Relaxed structures from a DFT study of Co on In's site in InSb (F-43m)

They can include metastable forms and reference structures, such as a clean host or a free molecule. Learned potentials proposed many of the starting structures, and made any amorphous part.

A periodic cell (CoIn26Sb27, net moment 2 μB), relaxed in r2SCAN+rVV10:
54
Lattice="9.7811 0 -9.7811 0 9.7811 -9.7811 9.7811 9.7811 0" pbc="T T T"
In 12.983 12.995 -19.524
In 16.334 16.348 -19.526
Sb 11.233 11.243 -18.109
Sb 18.046 18.038 -18.041
Sb 14.659 14.659 -17.948
In 12.982 9.861 -16.361
In 9.822 12.997 -16.36
In 16.292 13.053 -16.296
In 13.046 16.302 -16.297
In 19.532 16.347 -16.326
Sb 11.422 8.157 -14.692
Sb 8.161 11.414 -14.675
Sb 14.67 11.394 -14.672
Sb 11.396 14.658 -14.682
Sb 17.942 14.659 -14.664
Sb 14.67 17.945 -14.673
In 13.045 6.545 -13.039
In 9.787 9.778 -13.046
In 16.359 9.861 -12.983
In 19.527 13.003 -12.987
In 13.049 13.053 -13.049
In 9.821 16.348 -13.011
In 16.296 16.304 -13.045
Sb 11.418 4.872 -11.417
Sb 8.153 8.141 -11.409
Sb 14.693 8.157 -11.416
Sb 4.888 11.413 -11.403
Sb 11.411 11.411 -11.413
Sb 8.157 14.691 -11.407
Sb 14.68 14.659 -11.397
Sb 11.302 18.039 -11.295
Sb 18.101 11.256 -11.242
In 9.781 6.503 -9.78
In 6.518 9.778 -9.775
In 13.044 9.778 -9.785
In 16.356 13.001 -9.812
In 9.783 13.055 -9.779
In 13.015 16.348 -9.805
Co 9.772 19.479 -9.788
Sb 11.407 8.141 -8.153
Sb 8.15 11.411 -8.15
Sb 14.674 11.409 -8.158
Sb 11.409 14.686 -8.15
Sb 8.146 4.872 -8.143
Sb 4.872 8.158 -8.139
In 6.56 0.012 -6.555
In 3.257 3.277 -6.522
In 6.524 6.545 -6.516
In 9.776 9.778 -6.516
Sb 4.891 4.891 -4.889
Sb 8.145 8.158 -4.866
Sb 11.403 11.411 -4.886
In 6.531 3.281 -3.251
In 3.225 0.011 -3.221

A periodic cell (CoIn26Sb27, charge +2), relaxed in r2SCAN+rVV10 with forces of up to 0.12 eV/Å left:
54
Lattice="9.7811 0 -9.7811 0 9.7811 -9.7811 9.7811 9.7811 0" pbc="T T T"
Sb 11.128 11.174 -18.136
Sb 18.144 18.158 -18.059
Sb 14.669 14.657 -17.988
In 9.801 6.578 -16.31
In 12.977 9.821 -16.339
In 9.757 12.998 -16.312
In 13.05 16.28 -16.325
Sb 14.674 11.422 -14.69
Sb 11.429 14.638 -14.7
Sb 17.922 14.659 -14.689
Sb 14.667 17.904 -14.688
Sb 11.409 8.169 -14.641
Sb 8.139 11.414 -14.62
In 9.763 9.778 -13.003
In 16.364 9.822 -13.018
In 13.035 13.038 -13.03
In 16.292 16.286 -13.049
Sb 11.394 4.887 -11.426
Sb 8.128 8.124 -11.408
Sb 14.7 8.174 -11.417
Sb 4.879 11.39 -11.402
Sb 11.413 11.4 -11.406
Sb 14.679 14.643 -11.404
Sb 8.187 14.688 -11.412
Sb 11.214 18.126 -11.331
Sb 18.202 11.176 -11.227
In 6.587 3.194 -9.78
In 12.955 3.203 -9.794
In 9.773 6.52 -9.786
In 16.38 6.603 -9.776
In 6.52 9.771 -9.778
In 13.031 9.77 -9.779
In 9.781 13.039 -9.781
In 12.986 16.366 -9.809
Co 9.8 19.479 -9.812
Sb 8.158 4.868 -8.158
Sb 11.414 8.123 -8.166
Sb 4.856 8.16 -8.156
Sb 8.146 11.405 -8.169
Sb 14.674 11.389 -8.166
Sb 11.391 14.688 -8.172
In 3.281 3.309 -6.552
In 9.786 9.78 -6.556
In 6.515 13.057 -6.551
In 6.55 0.032 -6.517
In 6.5 6.521 -6.54
Sb 11.412 11.421 -4.951
Sb 4.89 4.893 -4.892
Sb 8.149 8.155 -4.936
In 3.286 6.538 -3.252
In 9.783 6.557 -3.287
In 13.019 9.82 -3.284
In 9.795 13.012 -3.259
In 6.499 3.306 -3.221

A periodic cell (CoIn26Sb27, charge +2, net moment 2 μB), relaxed in r2SCAN+rVV10:
54
Lattice="9.7811 0 -9.7811 0 9.7811 -9.7811 9.7811 9.7811 0" pbc="T T T"
In 12.994 12.991 -19.536
Sb 11.255 11.217 -18.09
Sb 18.04 18.067 -18.044
Sb 14.667 14.643 -17.948
In 9.762 6.586 -16.323
In 6.542 9.786 -16.314
In 13.003 9.849 -16.339
In 9.814 12.989 -16.348
In 16.306 13.056 -16.305
In 13.046 16.289 -16.298
Sb 11.416 8.156 -14.674
Sb 8.147 11.412 -14.669
Sb 14.671 11.399 -14.671
Sb 11.396 14.644 -14.674
Sb 17.949 14.645 -14.667
Sb 14.67 17.917 -14.669
In 13.04 6.54 -13.034
In 9.773 9.795 -13.039
In 16.336 9.844 -13.007
In 19.55 12.995 -12.994
In 13.038 13.055 -13.036
In 16.3 16.288 -13.041
Sb 11.41 4.863 -11.406
Sb 8.147 8.127 -11.416
Sb 14.676 8.154 -11.413
Sb 4.893 11.41 -11.415
Sb 11.404 11.402 -11.406
Sb 14.674 14.645 -11.392
Sb 8.156 14.7 -11.406
Sb 18.077 11.227 -11.266
Sb 11.299 18.068 -11.301
In 9.781 6.52 -9.782
In 3.236 6.587 -9.793
In 16.327 6.585 -9.753
In 6.524 9.796 -9.79
In 13.037 9.794 -9.775
In 16.349 12.994 -9.787
In 9.778 13.074 -9.784
Co 9.772 19.505 -9.788
Sb 8.159 4.862 -8.15
Sb 8.155 11.403 -8.157
Sb 11.401 14.694 -8.158
Sb 11.415 8.124 -8.146
Sb 4.89 8.158 -8.144
Sb 14.666 11.404 -8.145
In 3.256 3.299 -6.524
In 6.53 6.539 -6.522
In 9.786 9.793 -6.525
Sb 4.892 4.895 -4.89
Sb 8.149 8.152 -4.884
Sb 11.414 11.408 -4.896
In 6.53 3.3 -3.251
In 3.243 0.008 -3.24
In 9.812 6.584 -3.235

A periodic cell (CoIn26Sb27, charge -2, net moment 2 μB), relaxed in r2SCAN+rVV10:
54
Lattice="9.7811 0 -9.7811 0 9.7811 -9.7811 9.7811 9.7811 0" pbc="T T T"
In 12.995 12.981 -19.506
In 16.365 16.367 -19.475
Sb 11.282 11.264 -18.06
Sb 18.107 18.116 -18.117
Sb 14.668 14.666 -17.952
In 19.472 16.369 -16.368
In 16.367 19.495 -16.369
In 12.997 9.83 -16.346
In 9.837 12.982 -16.348
In 16.282 13.051 -16.283
In 13.057 16.283 -16.288
Sb 11.403 8.139 -14.703
Sb 8.14 11.411 -14.694
Sb 14.667 11.379 -14.675
Sb 11.394 14.664 -14.677
Sb 17.949 14.663 -14.667
Sb 14.672 17.946 -14.671
In 9.784 9.781 -13.061
In 13.061 13.052 -13.06
In 16.289 16.282 -13.051
In 13.033 6.538 -13.03
In 16.346 9.844 -12.996
In 19.501 12.974 -12.985
In 6.538 13.051 -13.025
In 9.874 16.364 -12.977
In 12.976 19.496 -12.975
Sb 11.415 4.856 -11.417
Sb 8.149 8.142 -11.413
Sb 14.702 8.145 -11.408
Sb 4.87 11.411 -11.422
Sb 11.415 11.415 -11.416
Sb 8.153 14.716 -11.41
Sb 14.676 14.664 -11.39
Sb 18.074 11.241 -11.269
Sb 11.23 18.116 -11.234
In 12.974 16.368 -9.866
Co 9.796 0.064 -9.769
In 9.782 6.491 -9.778
In 6.504 9.781 -9.778
In 13.06 9.778 -9.782
In 16.357 12.97 -9.839
In 9.78 13.066 -9.782
Sb 4.862 8.139 -8.157
Sb 11.406 14.712 -8.153
Sb 8.143 4.856 -8.146
Sb 11.413 8.14 -8.147
Sb 8.147 11.416 -8.145
Sb 14.689 11.413 -8.141
In 6.534 6.538 -6.526
In 9.778 9.778 -6.498
In 13.027 13.052 -6.531
Sb 4.891 4.895 -4.889
Sb 8.156 8.143 -4.853
Sb 11.417 11.412 -4.868

A periodic cell (CoIn26Sb27, charge -4), relaxed in r2SCAN+rVV10 with forces of up to 0.16 eV/Å left:
54
Lattice="9.7811 0 -9.7811 0 9.7811 -9.7811 9.7811 9.7811 0" pbc="T T T"
In 12.924 12.916 -19.469
In 16.386 16.392 -19.409
Sb 11.103 11.116 -18.245
Sb 18.11 18.237 -18.117
Sb 14.642 14.634 -17.98
In 12.928 9.919 -16.421
In 9.874 12.912 -16.421
In 19.414 16.392 -16.395
In 16.261 13.067 -16.255
In 13.03 16.23 -16.311
In 16.324 19.481 -16.327
Sb 11.396 8.159 -14.742
Sb 8.126 11.435 -14.699
Sb 14.67 11.352 -14.672
Sb 11.356 14.637 -14.703
Sb 14.673 17.856 -14.673
Sb 17.981 14.642 -14.642
In 9.784 9.788 -13.08
In 13.08 13.067 -13.089
In 13.023 6.584 -13.026
In 6.553 13.089 -13.007
In 16.316 16.237 -13.03
In 13.026 19.478 -13.012
In 16.416 9.918 -12.922
In 19.463 12.907 -12.928
In 9.932 16.393 -12.947
Sb 11.422 4.852 -11.434
Sb 8.154 8.15 -11.41
Sb 14.735 8.157 -11.399
Sb 4.87 11.436 -11.428
Sb 11.419 11.43 -11.422
Sb 14.7 14.64 -11.369
Sb 8.165 14.771 -11.392
Sb 11.235 18.234 -11.225
Sb 18.234 11.121 -11.098
In 16.411 12.915 -9.874
In 12.963 16.392 -9.925
In 9.782 6.467 -9.782
In 6.492 9.789 -9.774
In 13.076 9.786 -9.784
In 9.784 13.085 -9.776
Co 9.779 19.438 -9.784
Sb 11.409 8.145 -8.153
Sb 4.832 8.159 -8.161
Sb 11.404 14.771 -8.162
Sb 8.131 4.856 -8.137
Sb 8.145 11.429 -8.134
Sb 14.693 11.437 -8.129
In 6.54 6.581 -6.528
In 9.784 9.784 -6.479
In 13.013 13.084 -6.544
Sb 4.889 4.931 -4.886
Sb 11.437 11.432 -4.858
Sb 8.166 8.159 -4.819

A periodic cell (CoIn26Sb27, charge -3, net moment 1 μB), relaxed in r2SCAN+rVV10 with forces of up to 0.18 eV/Å left:
54
Lattice="9.7811 0 -9.7811 0 9.7811 -9.7811 9.7811 9.7811 0" pbc="T T T"
In 12.959 12.957 -19.485
In 16.38 16.369 -19.447
Sb 11.19 11.181 -18.153
Sb 18.153 18.161 -18.152
Sb 14.656 14.65 -17.953
In 12.96 9.867 -16.382
In 9.859 12.959 -16.385
In 19.449 16.366 -16.38
In 16.379 19.498 -16.38
In 16.27 13.044 -16.271
In 13.057 16.272 -16.288
Sb 11.397 8.141 -14.72
Sb 8.141 11.424 -14.697
Sb 14.67 11.357 -14.673
Sb 11.392 14.651 -14.687
Sb 17.945 14.656 -14.659
Sb 14.67 17.952 -14.673
In 9.784 9.782 -13.07
In 13.072 13.044 -13.073
In 16.287 16.277 -13.055
In 13.029 6.562 -13.025
In 16.383 9.87 -12.96
In 19.482 12.962 -12.962
In 6.535 13.061 -13.026
In 9.901 16.367 -12.96
In 12.965 19.497 -12.961
Sb 11.417 4.861 -11.42
Sb 8.148 8.145 -11.415
Sb 14.719 8.144 -11.397
Sb 4.869 11.421 -11.417
Sb 11.415 11.416 -11.418
Sb 8.155 14.722 -11.407
Sb 14.684 14.656 -11.395
Sb 18.148 11.189 -11.193
Sb 11.192 18.163 -11.187
In 16.38 12.96 -9.858
In 12.963 16.368 -9.889
Co 9.776 0.021 -9.783
In 9.781 6.489 -9.779
In 6.499 9.78 -9.776
In 13.066 9.779 -9.784
In 9.784 13.073 -9.776
Sb 4.845 8.143 -8.163
Sb 8.14 4.862 -8.144
Sb 11.414 8.144 -8.146
Sb 8.147 11.415 -8.142
Sb 14.693 11.422 -8.145
Sb 11.415 14.719 -8.145
In 3.257 3.277 -6.525
In 6.538 6.564 -6.53
In 9.782 9.781 -6.488
Sb 4.893 4.918 -4.887
Sb 11.421 11.425 -4.862
Sb 8.167 8.143 -4.838

A periodic cell (CoIn26Sb27, charge -1, net moment 3 μB), relaxed in r2SCAN+rVV10 with forces of up to 0.24 eV/Å left:
54
Lattice="9.7811 0 -9.7811 0 9.7811 -9.7811 9.7811 9.7811 0" pbc="T T T"
In 12.979 12.984 -19.532
In 16.333 16.348 -19.515
Sb 11.218 11.237 -18.126
Sb 18.047 18.07 -18.046
Sb 14.658 14.654 -17.949
In 12.978 9.853 -16.368
In 9.815 12.985 -16.364
In 6.552 9.777 -16.328
In 16.29 13.048 -16.292
In 13.046 16.284 -16.297
In 19.519 16.349 -16.331
Sb 11.415 8.161 -14.693
Sb 8.155 11.42 -14.671
Sb 14.668 11.394 -14.676
Sb 11.395 14.655 -14.683
Sb 17.944 14.656 -14.663
Sb 14.67 17.931 -14.673
In 13.052 13.047 -13.053
In 13.047 6.548 -13.043
In 3.234 9.776 -13.009
In 9.785 9.775 -13.046
In 16.362 9.857 -12.978
In 19.533 12.993 -12.98
In 6.535 13.066 -13.028
In 9.833 16.349 -13.007
In 16.298 16.286 -13.044
Sb 11.422 4.888 -11.42
Sb 8.151 8.141 -11.413
Sb 14.692 8.163 -11.412
Sb 4.894 11.419 -11.407
Sb 11.414 11.415 -11.416
Sb 8.161 14.704 -11.401
Sb 14.681 14.654 -11.398
Sb 11.301 18.07 -11.29
Sb 18.115 11.251 -11.226
In 9.781 6.502 -9.778
In 6.521 9.776 -9.778
In 13.044 9.776 -9.782
In 9.782 13.049 -9.78
In 16.36 12.99 -9.805
In 13.015 16.347 -9.819
Co 9.773 19.471 -9.788
Sb 14.669 11.417 -8.152
Sb 11.403 14.698 -8.158
Sb 8.141 4.887 -8.137
Sb 11.41 8.142 -8.148
Sb 4.875 8.162 -8.147
Sb 8.148 11.415 -8.146
In 3.251 3.282 -6.526
In 6.522 6.548 -6.511
In 9.779 9.777 -6.512
Sb 4.891 4.898 -4.889
Sb 8.15 8.163 -4.864
Sb 11.408 11.419 -4.887

A periodic cell (CoIn26Sb27, charge +1, net moment 1 μB), relaxed in r2SCAN+rVV10:
54
Lattice="9.7811 0 -9.7811 0 9.7811 -9.7811 9.7811 9.7811 0" pbc="T T T"
In 13.002 12.986 -19.527
Sb 11.247 11.213 -18.098
Sb 18.036 18.077 -18.031
Sb 14.669 14.657 -17.942
In 9.764 6.59 -16.316
In 13.005 9.856 -16.339
In 9.821 12.987 -16.344
In 16.307 13.053 -16.3
In 13.047 16.292 -16.297
Sb 11.425 8.166 -14.673
Sb 8.159 11.419 -14.66
Sb 14.677 11.408 -14.664
Sb 11.401 14.657 -14.672
Sb 17.949 14.654 -14.661
Sb 14.675 17.922 -14.667
In 6.525 6.51 -13.034
In 13.046 6.537 -13.034
In 9.782 9.781 -13.032
In 16.347 9.85 -12.993
In 19.552 12.994 -12.988
In 13.042 13.052 -13.035
Sb 11.419 4.863 -11.402
Sb 8.157 8.134 -11.408
Sb 14.68 8.163 -11.413
Sb 4.906 11.418 -11.404
Sb 11.408 11.412 -11.405
Sb 8.164 14.717 -11.397
Sb 14.68 14.654 -11.392
Sb 11.313 18.079 -11.305
Sb 18.1 11.223 -11.241
In 6.571 3.213 -9.783
In 9.786 6.506 -9.778
In 3.244 6.592 -9.789
In 6.534 9.781 -9.78
In 13.034 9.78 -9.778
In 9.78 13.063 -9.781
Co 9.78 19.48 -9.78
In 16.33 6.59 -9.748
Sb 8.156 11.413 -8.15
Sb 11.4 14.708 -8.16
Sb 8.161 4.864 -8.143
Sb 11.412 8.132 -8.147
Sb 4.894 8.168 -8.135
Sb 14.66 11.411 -8.149
In 6.537 0.028 -6.522
In 3.252 3.302 -6.525
In 6.531 6.537 -6.513
In 9.783 9.778 -6.526
Sb 4.894 4.895 -4.888
Sb 8.147 8.164 -4.875
Sb 11.41 11.411 -4.898
In 3.258 0.03 -3.243
In 6.541 3.305 -3.243
In 9.819 6.589 -3.232

A periodic cell (CoIn63Sb64, charge -1, net moment 3 μB), relaxed in r2SCAN+rVV10:
128
Lattice="-13.0415 0 13.0415 0 13.0415 13.0415 -13.0415 13.0415 0" pbc="T T T"
In -6.518 3.261 3.257
In -9.79 6.537 3.252
Sb -4.892 4.894 4.892
Sb -8.151 8.158 4.889
Sb -11.415 11.414 4.871
Sb -14.675 14.671 4.874
In -6.521 -0.001 6.522
In -9.787 3.26 6.527
In -3.255 3.26 6.516
In -13.046 6.516 6.528
In -6.521 6.529 6.521
In -9.788 9.794 6.511
In -13.044 13.042 6.505
Sb -11.412 8.155 8.149
Sb -14.671 11.413 8.146
Sb -11.414 14.672 8.146
Sb -8.149 4.895 8.15
Sb -4.889 8.157 8.153
Sb -8.151 11.416 8.15
Sb -17.931 14.675 8.151
Sb -14.673 17.936 8.153
In -6.524 3.261 9.786
In -9.784 6.521 9.784
In -3.251 6.537 9.791
In -13.045 9.782 9.782
In -6.513 9.793 9.787
In -16.301 13.042 9.781
In -9.782 13.049 9.781
In -13.038 16.306 9.781
Sb -11.409 4.879 11.409
Sb -14.67 8.147 11.414
Sb -8.149 8.155 11.412
Sb -17.934 11.413 11.411
Sb -11.411 11.413 11.411
Sb -4.874 11.414 11.415
Sb -21.203 14.67 11.406
Sb -14.67 14.675 11.411
Sb -8.148 14.672 11.416
Sb -17.928 17.936 11.41
Sb -11.412 17.939 11.413
Sb -14.667 21.219 11.414
In -19.555 6.515 13.038
In -13.042 6.504 13.043
In -16.302 9.782 13.04
In -9.782 9.782 13.046
In -19.575 13.041 13.04
In -13.042 13.044 13.043
In -6.508 13.041 13.044
In -16.301 16.305 13.045
In -9.782 16.306 13.04
In -19.569 19.556 13.045
In -13.041 19.582 13.042
Co -13.044 26.065 13.044
In -22.88 16.242 13.067
In -16.258 22.871 13.083
Sb -24.595 14.524 14.526
Sb -14.538 24.587 14.536
Sb -14.674 4.877 14.675
Sb -11.413 8.147 14.671
Sb -17.933 8.153 14.672
Sb -21.209 11.413 14.667
Sb -14.671 11.412 14.674
Sb -8.148 11.414 14.673
Sb -17.935 14.671 14.668
Sb -11.412 14.675 14.673
Sb -4.879 14.671 14.677
Sb -21.216 17.908 14.659
Sb -14.669 17.938 14.671
Sb -8.153 17.936 14.673
Sb -17.925 21.202 14.665
Sb -11.412 21.218 14.669
In -22.876 13.08 16.246
In -26.052 16.243 16.243
In -16.298 6.52 16.3
In -19.569 9.794 16.296
In -13.038 9.782 16.304
In -16.301 13.048 16.304
In -9.782 13.042 16.304
In -19.57 16.302 16.299
In -13.044 16.306 16.304
In -22.824 19.552 16.3
In -16.305 19.567 16.304
In -19.559 22.823 16.305
In -13.084 22.871 16.256
In -16.255 26.049 16.253
Sb -14.671 8.154 17.935
Sb -17.93 11.415 17.934
Sb -11.41 11.414 17.937
Sb -21.208 14.665 17.914
Sb -14.668 14.672 17.937
Sb -8.151 14.674 17.934
Sb -24.464 17.909 17.909
Sb -17.933 17.928 17.93
Sb -11.41 17.937 17.931
Sb -21.195 21.188 17.93
Sb -14.666 21.202 17.924
Sb -17.919 24.462 17.919
In -16.294 9.793 19.573
In -19.563 13.05 19.562
In -13.039 13.043 19.579
In -22.824 16.303 19.554
In -16.302 16.303 19.57
In -26.078 19.556 19.557
In -19.563 19.56 19.563
In -22.82 22.822 19.568
In -16.305 22.822 19.559
Sb -14.666 11.414 21.213
Sb -17.917 14.665 21.209
Sb -11.407 14.672 21.21
Sb -21.192 17.927 21.193
Sb -14.662 17.91 21.215
Sb -24.459 21.201 21.201
Sb -17.93 21.188 21.195
Sb -21.205 24.462 21.206
In -19.555 16.302 22.826
In -22.82 19.568 22.821
In -16.302 19.553 22.826
In -19.566 22.822 22.821
In -16.248 13.081 22.877
In -13.072 16.246 22.881
In -26.037 22.873 22.87
In -22.87 26.049 22.873
Sb -17.909 17.908 24.465
Sb -21.199 21.201 24.46
Sb -14.528 14.525 24.597
Sb -24.589 24.591 24.593
In -22.867 22.872 26.04
In -16.245 16.242 26.056

A periodic cell (CoIn26Sb27, net moment 2 μB), relaxed in HSE06:
54
Lattice="9.7811 0 -9.7811 0 9.7811 -9.7811 9.7811 9.7811 0" pbc="T T T"
In 12.995 13.008 -19.527
In 16.326 16.336 -19.528
Sb 11.285 11.289 -18.058
Sb 18.014 18.006 -18.011
Sb 14.663 14.659 -17.945
In 6.553 9.78 -16.33
In 12.997 9.844 -16.346
In 9.818 13.009 -16.348
In 16.292 13.051 -16.294
In 13.044 16.302 -16.299
In 19.532 16.336 -16.321
Sb 11.418 8.153 -14.69
Sb 8.156 11.414 -14.679
Sb 14.67 11.391 -14.673
Sb 11.399 14.659 -14.679
Sb 17.94 14.66 -14.666
Sb 14.67 17.938 -14.672
In 13.042 6.543 -13.037
In 3.231 9.78 -13.009
In 9.786 9.783 -13.049
In 16.343 9.845 -12.999
In 19.529 13.014 -12.997
In 13.049 13.051 -13.05
In 9.819 16.336 -13.017
In 16.298 16.303 -13.043
Sb 11.417 4.876 -11.415
Sb 8.152 8.147 -11.41
Sb 14.691 8.154 -11.414
Sb 4.883 11.413 -11.406
Sb 11.413 11.411 -11.413
Sb 8.154 14.685 -11.409
Sb 14.677 14.66 -11.4
Sb 18.051 11.299 -11.291
Sb 11.333 18.006 -11.327
In 9.781 6.51 -9.78
In 6.514 9.783 -9.775
In 13.049 9.783 -9.784
In 16.345 13.013 -9.811
In 9.783 13.054 -9.779
In 13.02 16.337 -9.807
Co 9.774 19.505 -9.787
Sb 11.409 8.147 -8.152
Sb 14.679 11.412 -8.154
Sb 8.147 4.876 -8.144
Sb 4.874 8.153 -8.143
Sb 8.149 11.411 -8.148
Sb 11.412 14.682 -8.149
In 3.259 3.274 -6.52
In 6.526 6.543 -6.518
In 9.778 9.783 -6.511
Sb 4.892 4.895 -4.888
Sb 8.148 8.154 -4.868
Sb 11.407 11.413 -4.881
In 6.528 3.275 -3.254

A periodic cell (CoIn26Sb27, charge -1, net moment 3 μB), relaxed in HSE06:
54
Lattice="9.7811 0 -9.7811 0 9.7811 -9.7811 9.7811 9.7811 0" pbc="T T T"
In 12.994 12.998 -19.529
In 16.326 16.334 -19.518
Sb 11.285 11.299 -18.059
Sb 18.009 18.02 -18.009
Sb 14.662 14.659 -17.949
In 12.996 9.839 -16.349
In 9.816 12.999 -16.349
In 16.292 13.047 -16.293
In 13.046 16.287 -16.297
In 19.521 16.334 -16.325
In 16.329 19.54 -16.327
Sb 11.412 8.159 -14.693
Sb 8.15 11.42 -14.682
Sb 14.669 11.393 -14.674
Sb 11.395 14.659 -14.679
Sb 17.945 14.661 -14.666
Sb 14.671 17.935 -14.672
In 9.782 9.781 -13.051
In 13.05 13.046 -13.051
In 13.041 6.545 -13.038
In 16.345 9.842 -12.996
In 19.531 13.004 -12.994
In 6.531 13.054 -13.033
In 9.829 16.334 -13.015
In 16.298 16.288 -13.045
In 13.017 19.54 -13.011
Sb 11.418 4.884 -11.417
Sb 8.15 8.146 -11.413
Sb 14.692 8.161 -11.41
Sb 4.883 11.419 -11.411
Sb 11.413 11.415 -11.414
Sb 8.156 14.697 -11.407
Sb 14.678 14.66 -11.397
Sb 18.051 11.308 -11.29
Sb 11.337 18.02 -11.33
In 9.782 6.507 -9.779
In 6.514 9.781 -9.78
In 13.05 9.782 -9.78
In 16.347 13.002 -9.808
In 9.782 13.052 -9.779
In 13.02 16.334 -9.818
Co 9.775 19.5 -9.787
Sb 11.409 14.694 -8.152
Sb 8.145 4.884 -8.142
Sb 11.412 8.147 -8.148
Sb 4.873 8.16 -8.149
Sb 8.149 11.415 -8.147
Sb 14.68 11.419 -8.148
In 3.256 3.273 -6.522
In 6.526 6.545 -6.517
In 9.782 9.782 -6.508
Sb 4.892 4.904 -4.888
Sb 8.152 8.161 -4.865
Sb 11.412 11.419 -4.878

A periodic cell (CoIn26Sb27, charge +2), relaxed in HSE06:
54
Lattice="9.7811 0 -9.7811 0 9.7811 -9.7811 9.7811 9.7811 0" pbc="T T T"
Sb 11.147 11.173 -18.155
Sb 14.674 14.66 -17.969
Sb 18.062 18.165 -18.027
In 9.791 6.59 -16.319
In 12.981 9.818 -16.347
Sb 11.409 8.17 -14.651
Sb 14.677 11.412 -14.681
Sb 11.414 14.624 -14.701
Sb 17.935 14.655 -14.687
Sb 14.675 17.878 -14.689
Sb 8.137 11.403 -14.627
In 9.772 9.778 -13.007
In 13.038 13.036 -13.032
In 16.304 16.283 -13.033
Sb 11.408 4.891 -11.42
Sb 8.135 8.133 -11.406
Sb 14.688 8.174 -11.412
Sb 4.891 11.403 -11.408
Sb 11.412 11.407 -11.406
Sb 14.687 14.633 -11.403
Sb 8.175 14.701 -11.403
Sb 11.327 18.107 -11.397
Sb 18.184 11.18 -11.2
In 6.572 3.204 -9.758
In 12.97 3.212 -9.794
In 9.779 6.524 -9.79
In 3.224 6.581 -9.797
In 16.356 6.604 -9.778
In 6.518 9.777 -9.78
In 13.03 9.775 -9.785
In 9.777 13.042 -9.788
Co 9.822 19.399 -9.832
Sb 8.151 4.879 -8.159
Sb 11.41 8.133 -8.162
Sb 4.866 8.16 -8.154
Sb 8.141 11.413 -8.168
Sb 14.658 11.394 -8.155
Sb 11.387 14.701 -8.182
In 3.258 3.314 -6.553
In 9.773 9.779 -6.56
In 6.508 0.048 -6.494
In 9.733 3.217 -6.543
In 6.498 6.53 -6.531
In 13.032 6.5 -6.547
In 6.513 13.049 -6.541
Sb 4.886 4.886 -4.894
Sb 8.144 8.153 -4.92
Sb 11.405 11.413 -4.947
In 3.289 0.065 -3.322
In 3.288 6.546 -3.268
In 9.773 6.556 -3.282
In 0.025 3.229 -3.24
In 6.513 3.312 -3.232
In 6.583 9.812 -3.229

A periodic cell (CoIn26Sb27, charge -2, net moment 2 μB), relaxed in HSE06 with forces of up to 0.12 eV/Å left:
54
Lattice="9.7811 0 -9.7811 0 9.7811 -9.7811 9.7811 9.7811 0" pbc="T T T"
In 13.001 12.988 -19.513
In 16.36 16.359 -19.484
Sb 18.083 18.098 -18.093
Sb 11.299 11.287 -18.045
Sb 14.669 14.667 -17.948
In 19.48 16.361 -16.364
In 16.358 19.501 -16.361
In 13.001 9.825 -16.343
In 9.831 12.988 -16.342
In 16.288 13.046 -16.288
In 13.052 16.287 -16.292
Sb 11.404 8.139 -14.697
Sb 8.141 11.412 -14.687
Sb 14.669 11.382 -14.675
Sb 11.397 14.666 -14.675
Sb 17.947 14.666 -14.668
Sb 14.672 17.943 -14.671
In 9.784 9.78 -13.059
In 13.056 13.046 -13.054
In 13.034 6.534 -13.032
In 16.344 9.838 -12.997
In 19.506 12.979 -12.991
In 6.532 13.05 -13.03
In 16.294 16.286 -13.048
In 9.864 16.359 -12.983
In 12.984 19.502 -12.983
Sb 11.412 4.864 -11.417
Sb 8.152 8.145 -11.411
Sb 14.694 8.145 -11.408
Sb 4.878 11.412 -11.421
Sb 11.41 11.412 -11.412
Sb 8.153 14.704 -11.411
Sb 14.674 14.665 -11.394
Sb 18.058 11.266 -11.282
Sb 11.256 18.096 -11.256
In 12.981 16.36 -9.856
Co 9.797 0.061 -9.768
In 9.782 6.494 -9.779
In 6.506 9.78 -9.778
In 13.057 9.779 -9.782
In 16.35 12.979 -9.833
In 9.78 13.062 -9.78
Sb 4.869 8.141 -8.155
Sb 11.409 8.145 -8.15
Sb 11.408 14.702 -8.151
Sb 8.145 4.864 -8.148
Sb 8.15 11.411 -8.149
Sb 14.682 11.413 -8.142
In 6.531 6.533 -6.525
In 9.779 9.779 -6.5
In 13.032 13.052 -6.527
Sb 4.89 4.899 -4.889
Sb 8.154 8.144 -4.864
Sb 11.419 11.414 -4.875

A periodic cell (CoIn26Sb27, charge -4), relaxed in HSE06:
54
Lattice="9.7811 0 -9.7811 0 9.7811 -9.7811 9.7811 9.7811 0" pbc="T T T"
In 12.927 12.917 -19.474
In 16.385 16.393 -19.413
Sb 11.115 11.125 -18.231
Sb 18.119 18.226 -18.124
Sb 14.64 14.633 -17.976
In 12.931 9.907 -16.417
In 9.869 12.915 -16.417
In 19.416 16.394 -16.392
In 16.262 13.064 -16.259
In 13.037 16.236 -16.303
In 16.337 19.476 -16.34
Sb 11.395 8.158 -14.73
Sb 8.123 11.431 -14.695
Sb 14.668 11.354 -14.673
Sb 11.362 14.635 -14.702
Sb 14.672 17.881 -14.672
Sb 17.976 14.639 -14.642
In 9.78 9.791 -13.077
In 13.079 13.065 -13.085
In 13.026 6.58 -13.028
In 6.553 13.089 -13.008
In 16.309 16.242 -13.038
In 13.012 19.473 -12.999
In 16.411 9.908 -12.926
In 19.471 12.913 -12.93
In 9.931 16.395 -12.949
Sb 11.423 4.859 -11.429
Sb 8.151 8.147 -11.413
Sb 14.724 8.156 -11.396
Sb 4.874 11.431 -11.432
Sb 11.417 11.427 -11.42
Sb 14.701 14.639 -11.373
Sb 8.166 14.764 -11.393
Sb 11.227 18.223 -11.217
Sb 18.221 11.13 -11.113
In 16.409 12.918 -9.868
In 12.962 16.392 -9.924
In 9.781 6.474 -9.781
In 6.495 9.791 -9.777
In 13.072 9.789 -9.78
In 9.785 13.087 -9.777
Co 9.779 19.459 -9.784
Sb 4.84 8.156 -8.164
Sb 11.403 14.764 -8.161
Sb 8.133 4.86 -8.136
Sb 11.412 8.143 -8.15
Sb 8.148 11.428 -8.138
Sb 14.688 11.432 -8.125
In 6.539 6.579 -6.527
In 9.787 9.787 -6.482
In 13.014 13.086 -6.543
Sb 4.892 4.927 -4.888
Sb 11.44 11.427 -4.863
Sb 8.168 8.158 -4.829
